First-principles data

At the optB88-vdW level, a Re_Mg center in spinel MgV2O4 (1/4 substitution) (remark: not the ground state) shows a near-Fermi-level density of states (DOS, window half-width ≈ 0.4 eV) of 0.624 states/eV per atom, a spin polarization near the Fermi level of 71.98 %, a total magnetic moment per cell of 16.86 μB and a largest local spin magnetic moment μ_spin of 1.931 μB.

In the lab, UPTe (I4/mmm) shows an ordered moment of 1.44 μB (for U, at liquid helium temperature, by neutron diffraction). At the r2SCAN level, UPTe (I4/mmm, no. 139) shows a near-Fermi-level density of states (DOS, window half-width ≈ 0.4 eV) of 0.975 states/eV per atom, a spin polarization near the Fermi level of 70.59 % and a largest local spin magnetic moment μ_spin of 1.956 μB.

According to PBEsol, S substituting for F in RbCuFCl2 (I4/mcm) (1 in 6) has a near-Fermi-level density of states (DOS, window half-width ≈ 0.4 eV) of 0.316 states/eV per atom.

At the rMS-RPBEl level, Co3Si (P63/mmc, no. 194) shows a near-Fermi-level density of states (DOS, window half-width ≈ 0.4 eV) of 0.944 states/eV per atom.

At the r2SCAN level, TaSi7C8 (R3m, no. 160) shows a near-Fermi-level density of states (DOS, window half-width ≈ 0.4 eV) of 0.119 states/eV per atom.

According to SG4, a neutral C_i center in Ta2Nb4C3N3 (P-3m1, no. 164) (48-atom simulation cell) has a near-Fermi-level density of states (DOS, window half-width ≈ 0.4 eV) of 0.319 states/eV per atom.

At the PBEsol level, ordered Hf0.5Zr2.5Ru2 (P4/mmm, no. 123) shows a near-Fermi-level density of states (DOS, window half-width ≈ 0.4 eV) of 0.601 states/eV per atom, a G_VRH of 74.84 GPa, an aggregate Young's modulus Y (VRH) of 195.4 GPa, a stiffness matrix element C11 of 314.8 GPa, a stiffness matrix element C12 of 100.7 GPa and a stiffness matrix element C13 of 107.3 GPa.

At the HSE12s level, a neutral Si vacancy (next to 2 Ge, 2 Mo and 2 V) in VMo3Ge5Si3 (Pm) (24-atom cell) shows a near-Fermi-level density of states (DOS, window half-width ≈ 0.4 eV) of 0.351 states/eV per atom.

According to PBEsol, TiVN (P3m1, no. 156) has a near-Fermi-level density of states (DOS, window half-width ≈ 0.4 eV) of 0.564 states/eV per atom.

According to PBEsol, a neutral V_Ti center (next to 10 Ge) in Ti4GaGe7 (C2, no. 5) (48-atom simulation cell) has a near-Fermi-level density of states (DOS, window half-width ≈ 0.4 eV) of 0.346 states/eV per atom.

At the r2SCAN level, Ti6O7 (C2/m, no. 12) shows a near-Fermi-level density of states (DOS, window half-width ≈ 0.4 eV) of 0.390 states/eV per atom.

At the PBEsol level, Au12Cu3Zn (P4/mmm, no. 123) (remark: doubtful) shows a near-Fermi-level density of states (DOS, window half-width ≈ 0.4 eV) of 0.319 states/eV per atom.

At the r²SCAN+rVV10 level, CoPt2Ni9 (P-3m1, no. 164) shows a near-Fermi-level density of states (DOS, window half-width ≈ 0.4 eV) of 0.918 states/eV per atom, a spin polarization near the Fermi level of -66.52 % and a largest local spin magnetic moment μ_spin of 2.006 μB.

According to PBEsol, Co7Pd4Ni3 (P3m1, no. 156) has a near-Fermi-level density of states (DOS, window half-width ≈ 0.4 eV) of 1.153 states/eV per atom, a spin polarization near the Fermi level of -56.93 %, a G_VRH of 84.74 GPa, an aggregate Young's modulus Y (VRH) of 225.5 GPa, a stiffness matrix element C11 of 364.7 GPa and a stiffness matrix element C12 of 169.8 GPa.

According to r2SCAN, BaFeO3 (Pm-3m) has a near-Fermi-level density of states (DOS, window half-width ≈ 0.4 eV) of 0.170 states/eV per atom, a spin polarization near the Fermi level of 19.53 % and a largest local spin magnetic moment μ_spin of 3.381 μB.

According to HSE06, a neutral Pd vacancy (site 4 of 4) in TaPd9Zn2 (P4/mmm) (48-atom cell) has a near-Fermi-level density of states (DOS, window half-width ≈ 0.4 eV) of 0.456 states/eV per atom.

At the vdW-DF-C09 level, a neutral S vacancy (site 2 of 5) in Hf2TiV2S10 (P-3m1) (45-atom cell) shows a near-Fermi-level density of states (DOS, window half-width ≈ 0.4 eV) of 0.471 states/eV per atom, a spin polarization near the Fermi level of 59.43 %, a total magnetic moment per cell of 7.868 μB and a largest local spin magnetic moment μ_spin of 1.180 μB.

According to r2SCAN, Ga3Al4N3As4 (Imm2) has a near-Fermi-level density of states (DOS, window half-width ≈ 0.4 eV) of 0.101 states/eV per atom.

According to HSE06, Ba5As2 (C2/c) has a near-Fermi-level density of states (DOS, window half-width ≈ 0.4 eV) of 0.728 states/eV per atom.

At the PBEsol level, Sn substituting for Tl in Fr2AgTlI6 (Fm-3m) (1 in 4) (remark: doubtful) shows a near-Fermi-level density of states (DOS, window half-width ≈ 0.4 eV) of 0.296 states/eV per atom.

According to PBEsol, a neutral Vac_Cu center (2-fold site) in vesignieite (BaH2Cu3V2O10) (C2/m, no. 12) (36-atom simulation cell) (remark: not the ground state) has a near-Fermi-level density of states (DOS, window half-width ≈ 0.4 eV) of 0.276 states/eV per atom, a spin polarization near the Fermi level of 14.48 %, a total magnetic moment per cell of 0.907 μB and a largest local spin magnetic moment μ_spin of 0.597 μB.

At the r²SCAN+SOC level, Ag7Cu2In3 (Pm, no. 6) shows a near-Fermi-level density of states (DOS, window half-width ≈ 0.4 eV) of 0.283 states/eV per atom.

According to PBEsol, a Fe_Os center in NdOs4P12 (Im-3, no. 204) (1/8 substitution) has a near-Fermi-level density of states (DOS, window half-width ≈ 0.4 eV) of 0.709 states/eV per atom, a spin polarization near the Fermi level of 37.94 %, a total magnetic moment per cell of 6.194 μB and a largest local spin magnetic moment μ_spin of 3.137 μB.

According to r2SCAN, a F_B center in HfCo2B2 (I4/mmm, no. 139) (1/10 substitution) has a near-Fermi-level density of states (DOS, window half-width ≈ 0.4 eV) of 0.529 states/eV per atom.

At the r2SCAN level, a neutral Ag-on-Cu antisite (next to 2 Ag, 6 Cu and 4 Pd) in Pd2AgCu5 (I4/mmm) (32-atom cell) shows a near-Fermi-level density of states (DOS, window half-width ≈ 0.4 eV) of 0.310 states/eV per atom.

According to PBEsol, a neutral Rh_i center in Y5Rh2Pd (Fmmm, no. 69) (32-atom simulation cell) (remark: doubtful: it relaxed to a cell whose proportions differ from the given one's by over 8%) has a near-Fermi-level density of states (DOS, window half-width ≈ 0.4 eV) of 0.806 states/eV per atom.

At the vdW-DF2 level, an I_Te center in Cu4MnTe4 (I-42m, no. 121) (1/16 substitution) shows a near-Fermi-level density of states (DOS, window half-width ≈ 0.4 eV) of 0.382 states/eV per atom, a spin polarization near the Fermi level of 52.97 %, a total magnetic moment per cell of 13.07 μB and a largest local spin magnetic moment μ_spin of 3.550 μB.

At the optB88-vdW level, a Li_Zn center in Mg6ZnAl (C2/m, no. 12) (1/4 substitution) shows a near-Fermi-level density of states (DOS, window half-width ≈ 0.4 eV) of 0.386 states/eV per atom.

At the r²SCAN-L level, a neutral V_Si center (site 3 of 3) in WTiSi3C5 (P3m1, no. 156) (40-atom simulation cell) shows a near-Fermi-level density of states (DOS, window half-width ≈ 0.4 eV) of 0.283 states/eV per atom.

At the LDA level, Mg3ZnIn (C2/m, no. 12) shows a near-Fermi-level density of states (DOS, window half-width ≈ 0.4 eV) of 0.383 states/eV per atom.

At the HSE06 level, a neutral B_i center in Ti2PtSi2 (P4/mbm, no. 127) (30-atom simulation cell) shows a near-Fermi-level density of states (DOS, window half-width ≈ 0.4 eV) of 0.350 states/eV per atom.

At the HSEsol level, a Cr_Mo center (site 1 of 2) in ZrV3Mo2N6 (P3m1, no. 156) (16.7% Cr-doped) shows a near-Fermi-level density of states (DOS, window half-width ≈ 0.4 eV) of 0.358 states/eV per atom.